{"compound": "orthorhombic Bi2Se3", "method": "PBEsol", "cell volume per atom [Å^3/atom]": 27.4, "observed": "volume = 28.11 Å³/atom (diffraction)"}